Compound & Symmetry & Case & Method & Remark & Result & expt. \\
\hline
trigonal Si$_{3}$GeSn$_{2}$ & P3m1 & - & PBEsol & - & average DOS within approximately ±0.4 eV of the Fermi level 0.059 states/eV per atom & - \\
3C-SiC(110) slab & F-43m & 12.4-Å-thick slab passivated with hydrogen & LDA & - & calculated band gap 1.76 eV & bulk SiC (F-43m): band gap = 2.3 eV \\
monoclinic NbTa$_{2}$Ge$_{3}$Si$_{3}$(001) slab & C2 & 13.4-Å-thick slab & MACE-MPA-0 (machine-learned potential) & - & specific surface energy 1.58 J/m² & - \\
trigonal cadmium zinc selenide CdZn$_{2}$Se$_{3}$ & P3m1 & - & PBE & - & V/N 25.6 Å3/atom & - \\
cubic barium tin titanium oxide Ba$_{2}$SnTiO$_{6}$ & Fm-3m & substitutional Hf impurity at the Sn site, 1 of 4 replaced & LDA & - & calculated width of the largest electronic gap close to E$_{F}$ 2.705 eV; calculated energy of the lowest unoccupied state relative to the highest occupied state 2.705 eV & - \\
PtNiSi2 & Pmc21 & (010) surface, 5.9 Å film & LDA & - & work function φ 4.92 eV & - \\
Al5InP6 & Cm & (010) surface, 5.9 Å film & PBEsol & - & electron affinity 5.20 eV & - \\
rutile-type CrO$_{2}$(001) slab & - & 7.2-Å-thick slab & PBEsol & doubtful: the average over energy may be far from the value at the Fermi level itself, and can even change the other way & spin polarization near the Fermi level 83.12 % & - \\
eta2-CuAl & C2/m & substitutional Ag impurity at the Cu site (site 3 of 3), 1 of 15 replaced & PBE & doubtful: it includes the strain energy of another functional's geometry & energy of substitution 0.63 eV & - \\
Pt2GeSi & Pmn21 & (100) surface, 7.2 Å film & WC & - & average DOS within approximately ±0.2 eV of the Fermi level 0.399 states/eV per atom & - \\
CdSiH6 & R-3 & Al substituting for Si, 1 in 4 & PBE & - & lattice constant a 5.064 Å; lattice parameter c 12.48 Å; average of the 6 shortest interatomic distances from the doping site 1.747 Å; relative change in volume per atom -0.066 % & - \\
BaPbNb2O6 & Fm-3m & - & PBEsol & - & lattice constant a 8.109 Å & - \\
trigonal Al$_{2}$Ti$_{4}$CN & P-3m1 & - & r²SCAN & - & average DOS within approximately ±0.4 eV of the Fermi level 0.403 states/eV per atom & - \\
Ru2Cl3Br3 & Amm2 & Pt substituting for Ru, 1 in 8 & PBE & doubtful & average DOS within approximately ±0.4 eV of the Fermi level 0.617 states/eV per atom & - \\
CdZnSe2 & P3m1 & - & GLLB-SC & - & calculated band gap 1.43 eV & CdZnSe2 (alloy, F-43m): band gap = 2.1 eV (experimental value quoted from Adachi's 2009 compilation) \\
MgZnO2 & R3m & - & LDA & - & calculated band gap 1.51 eV & Mg0.5Zn0.5O (alloy): band gap = 4.5 eV (film) \\
NbSiC2 & P3m1 & V substituting for Nb (site 2 of 3), 1 in 9 & PBEsol & - & lattice constant a 3.193 Å; lattice parameter c 16.28 Å; average of the 4 shortest interatomic distances from the doping site 1.935 Å; relative change in volume per atom -1.317 % & - \\
trigonal Hg$_{3}$STe$_{2}$(11-20) slab & P3m1 & 4.5-Å-thick slab & PBEsol & - & E$_{vac}$ − E$_{VBM}$ 5.17 eV & - \\
trigonal ZnSnSeTe & P3m1 & substitutional Cu impurity at the Sn site (3-fold site), 1 of 8 replaced & rev-vdW-DF2 & - & lattice constant a 4.128 Å; lattice parameter c 16.27 Å; average of the 3 shortest interatomic distances from the doping site 2.525 Å; relative change in volume per atom -0.969 % & - \\
orthorhombic titanium niobium silicide TiNbSi$_{4}$ & F222 & neutral Si vacancy (10-fold site), periodic cell with 36 atoms & PBEsol & - & average DOS within approximately ±0.4 eV of the Fermi level 0.350 states/eV per atom & - \\
CdO & - & (001) film, about 12 Å thick, with Sr for the outermost Cd & PBE+D3 & - & electron affinity 2.27 eV & - \\
HfZrTiN3 & P3m1 & V substituting for Hf, 1 in 4 & PET-MAD-S 1.6 (machine-learned potential) & - & energy of substitution 1.65 eV & - \\
trigonal magnesium mercury zinc telluride MgHgZnTe$_{3}$ & P3m1 & - & PBEsol & - & bulk modulus B 42 GPa & - \\
monoclinic Na$_{4}$K$_{4}$AsPCl$_{2}$ & Pm & - & PBEsol & - & Voigt–Reuss–Hill shear modulus 6.99 GPa; Young's modulus (Voigt–Reuss–Hill average) 18.07 GPa; ω$_{max}$(Γ) of the simulation cell 234.1 cm⁻¹; ΔH$_{mix}$ relative to K$_{2}$Na$_{2}$PCl (Pmn21) and K$_{2}$Na$_{2}$AsCl (Pmn21) 0.474 meV per atom; ν$_{H}$ 0.293; longitudinal sound velocity v$_{l}$ (polycrystalline) 3.417 km/s & - \\